tetragonal BaWO4, (101) facet; DFT (r2SCAN); surface energy γ 0.55 J/m²
ErBO3 (#167); hybrid DFT (HSE06) (remark: 4f levels left out); calculated smallest direct band-gap energy Eg,dir 7.32 eV; calculated band-gap energy (incl. SOC) 7.06 eV
La5RhSn4 (#63), (021) facet; DFT (r2SCAN); surface energy γ 0.78 J/m²
Ta2FeNiGe2 (#31); DFT (r2SCAN); B0 200 GPa
Fe2Co3NiGaSi (#31); DFT (r2SCAN); ΔHf -0.33 eV per atom
RbNa2Al3Ti6N12 (#164); hybrid DFT (HSE06); calculated smallest direct band-gap energy Eg,dir 3.07 eV
GeNb2Te4 (#12); r2SCAN+rVV10; G 30 GPa; Young's modulus 78 GPa
NiTeO3 (#173); r2SCANh; maximum on-site magnetic moment 1.69 Bohr magnetons; saturation magnetisation μ_0M_s 0.00 T; ferromagnetic stabilization energy relative to the lowest competing magnetic order -2 meV per magnetic atom; vs lab value: NiTeO3 (Pnma): ordered moment = 1.88 μB (for Ni, along b, 2.5 K, neutron powder diffraction)